Computed values

Compound; Space group; System; observed; Method; Result
tellurium(VI) oxide; R-3c, rhombohedral; -; a = 4.896, c = 13.022 Å (diffraction), density 5.07 g/cm³; GGA-PBE; "unit cell dimension a 5.050 Å; cell parameter along the c axis 13.23 Å; density 5.988 g cm⁻³; mean nearest-neighbour distance 1.952 Å; shortest interatomic distance 1.952 Å"
MgZn3O4; I-42m; Al substituting for Zn (site 2 of 2), 1 in 12; -; GGA-PBE; "unit cell dimension a 4.623 Å; cell parameter along the c axis 9.213 Å; mean distance between the dopant and its 4 nearest neighbours 1.815 Å; lattice volume change on a per-atom basis -0.169 %"
LaFeGe3; I4mm, tetragonal; -; a = 4.368 Å (single crystal, 300 K, single-crystal X-ray diffraction); GGA-PBEsol; "unit cell dimension a 4.306 Å; cell parameter along the c axis 9.893 Å; density 7.470 g cm⁻³; mean nearest-neighbour distance 2.457 Å; shortest interatomic distance 2.255 Å"
Fe2Co3Ni3; Pmmm, orthorhombic; Au-for-Ni substitution (Au_Ni) (site 3 of 3), 1-in-12 replacement; -; GGA-PBEsol; "unit cell dimension a 3.493 Å; b lattice parameter 3.499 Å; cell parameter along the c axis 7.076 Å; mean distance between the dopant and its 12 nearest neighbours 2.555 Å; lattice volume change on a per-atom basis 2.106 %"
Mo2Se3Te; P3m1; -; -; PBE+D3(BJ); "unit cell dimension a 3.331 Å; cell parameter along the c axis 12.96 Å"
GaAlN2; P3m1; -; -; GGA-PBE; "unit cell dimension a 3.173 Å; cell parameter along the c axis 10.28 Å"
C15 NaAu2; -; -; a = 7.85 Å (diffraction); GGA-PBE; unit cell dimension a 7.936 Å
Ti2CN; P-3m1, trigonal; Hf-for-Ti substitution (Hf_Ti), 5.56% Hf doping; -; GGA-PBE; "unit cell dimension a 3.003 Å; cell parameter along the c axis 5.167 Å; mean distance between the dopant and its 6 nearest neighbours 2.216 Å; lattice volume change on a per-atom basis 1.402 %"
Pt2GeSi; Pmc21, orthorhombic; -; -; r²SCAN; "unit cell dimension a 3.660 Å; b lattice parameter 6.062 Å; cell parameter along the c axis 5.693 Å"
InB5N6; Cm; C substituting for N (site 4 of 4), 5.56% C; -; rev-vdW-DF2; "unit cell dimension a 4.521 Å; b lattice parameter 7.693 Å; cell parameter along the c axis 6.541 Å; mean distance between the dopant and its 3 nearest neighbours 1.578 Å; lattice volume change on a per-atom basis 1.179 %"
zeta′-Au5Sn; -; Al-for-Sn substitution (Al_Sn), 1-in-4 replacement; -; GGA-PBE; "unit cell dimension a 5.112 Å; cell parameter along the c axis 14.77 Å; mean distance between the dopant and its 12 nearest neighbours 2.899 Å; lattice volume change on a per-atom basis -1.723 %"
NiAs-type vanadium monophosphide; -; -; a = 3.18 Å (NiAs type), density 4.7 g/cm³ (NiAs type, 298 K); GGA-PBEsol; "unit cell dimension a 3.095 Å; cell parameter along the c axis 6.266 Å; density 5.232 g cm⁻³; mean nearest-neighbour distance 2.377 Å; mean interatomic distance between phosphorus and its 6 nearest neighbouring atoms 2.377 Å"